Calculated properties

PET-OMAD-S (machine-learned potential) gives a (110)-oriented rock salt ZrC surface in Fm-3m (8.3 Å thick film) a surface energy σ of 3.5 J/m². When ZrC (Fm-3m) is measured, the mean surface energy is 0.9 J/m².
HSE06 predicts that the (001) surface of MgO in Fm-3m (12.7 Å film) has a computed energy band gap of 5.0 eV. As measured, bulk MgO (Fm-3m) has a band gap of 7.77 eV (reflectance).
LDA gives Cr_Mn⁰ in MnCr2S4 in I41/amd (28 atoms per supercell) an average outward breathing displacement of the defect's nearest neighbours of -0.007 Å and a max. displacement of host atoms of 0.032 Å.
SevenNet-l3i5+D3(BJ) (machine-learned potential) predicts that In3Ga3S2Se4 in Cm has a frequency of the lowest Γ-point optical mode (negative values denote imaginary frequencies) of 36.21 cm⁻¹.
PBEsol predicts that La2Zn6SnGe2 in Amm2 has a computed energy band gap of 0.0 eV.
LDA predicts that the (110) surface of elpasolite Cs2KScCl6 in Fm-3m (7.8 Å film) (remark: doubtful: it includes the strain energy of another functional's geometry) has a surface energy σ of 0.2 J/m².
PBEsol predicts that a (11-20)-oriented layered hexagonal AlN surface (9.9 Å thick film) has a computed energy band gap of 2.1 eV. In experiments on bulk AlN (wurtzite, P63mc), the band gap is 6.2 eV (298 K).
PBEsol predicts that a (100)-oriented Hg3In surface in Pmmn (5.7 Å thick film) (remark: doubtful) has a DOS near EF (about ±0.2 eV) of 0.326 states/eV per atom.
PBE predicts that a (100)-oriented LiBeAs surface in P4/nmm (9.4 Å thick film) has an electron affinity of 3.1 eV.
PBE predicts that Al_Ni in B20 NiSi in P213 (6.25% Al substitution) has a DOS near EF (about ±0.4 eV) of 0.432 states/eV per atom.
optB88-vdW predicts that v_Ti⁰ in HfTiSi2 in P21/m (pure-element reservoirs, 32-atom supercell) (remark: doubtful: it includes the strain energy of another functional's geometry) has a ΔEf of 3.0 eV.
GFN1-xTB (tight binding) gives WTiSe4 in Pmma (remark: doubtful: it relaxed to a cell whose proportions differ from the given one's by over 8%) a volume of 19 Å^3/atom.